First-principles data

tetragonal BiOBr [P4/nmm, no. 129], -3% biaxial strain parallel to (001); LDA; calculated smallest direct gap 2.838 eV [experimental value: unstrained BiOBr (P4/nmm): smallest direct gap = 3.0 eV (293 K, optical absorption)]
CuLaOTe [P4/nmm, no. 129], cell parameters taken from CuInOTe; HSE06; calculated smallest direct gap 2.000 eV [experimental value: unstrained CuLaOTe (P4/nmm): band gap = 2.4 eV (powder, optical measurement)]
CdHg₃MgSe₅ [Imm2, no. 44], under an applied pressure of 4.5 GPa; EV93; calculated smallest direct gap 0.621 eV
C6H8B2O4 [P-1], +1.2% biaxial strain in the (010) plane; evGW@r2SCAN; calculated smallest direct gap 6.649 eV